Computed values

Task: estimate the GGA-PBEsol result for Rh6ZnGaSn4 (P6/mmm).
Answer: electronic density of states near the Fermi level (within about 0.4 eV) 0.648 states/eV per atom, Hill shear modulus 64.11 GPa, E_VRH 168.3 GPa, elastic constant C11 220.5 GPa, elastic constant C12 110.6 GPa and elastic constant C13 101.5 GPa

Task: estimate the HSE result for TaIrCoAl (R3m) (biaxial ε_∥ = -1%, (110) plane).
Answer: largest atomic spin magnetic moment 1.803 Bohr magnetons

Q: What does HSE give for ZrCo2As2 (I4/mmm) (same cell size and shape as ZrCo2P2)?
A: The magnetization M is 0.31 Bohr magnetons per atom.

Q: What does PET-OMAD-S (machine-learned potential) give for CaY3Pt4Zn2 (C2) (same cell size and shape as CaY3Pt4Cd2)?
A: The lowest q = 0 optical phonon frequency ν_opt (minus sign if imaginary) is 61.72 1/cm.

Task: estimate the HSE result for Cu2CdSiSTe3 (Cm).
Answer: E_f -0.37 eV atom⁻¹

Task: estimate the N12 result for LuAuO2 (P63/mmc) (same cell size and shape as ScAuO2).
Answer: calculated E_g^dir 2.344 eV

Task: estimate the LDA result for ScPdCu (Cmcm).
Answer: electronic density of states near the Fermi level (within about 0.2 eV) 0.711 states/eV per atom

In experiments on SrZrO3 (Pnma), the volume is 13.79 Å³/atom (diffraction).
Task: estimate the MACE-MPA-0 (machine-learned potential) result for SrZrO3 (R-3c).
Answer: cell volume per atom 14.4 Å³ per atom

Task: estimate the LDA+SOC result for Sc2ZrNbGe2 (P-4m2).
Answer: electronic density of states near the Fermi level (within about 0.2 eV) 0.867 states/eV per atom

Q: What does OFR2 give for scheelite-type CaWO4 (+3% uniaxial deformation along [001])?
A: The energy difference ΔE with respect to the unstrained lattice is 3.377 meV per atom and the uniaxial stress (tension positive) is 3.042 GPa.

Task: estimate the SevenNet-0 (machine-learned potential) result for V7Cr (P-4m2).
Answer: S-wave velocity of the polycrystalline material 2.518 km s⁻¹ and θ_D from elastic constants 358.2 K

Q: What does rVV10 give for ThOHCl (R-3m)?
A: The lowest q = 0 optical phonon frequency ν_opt (minus sign if imaginary) is 64.82 1/cm.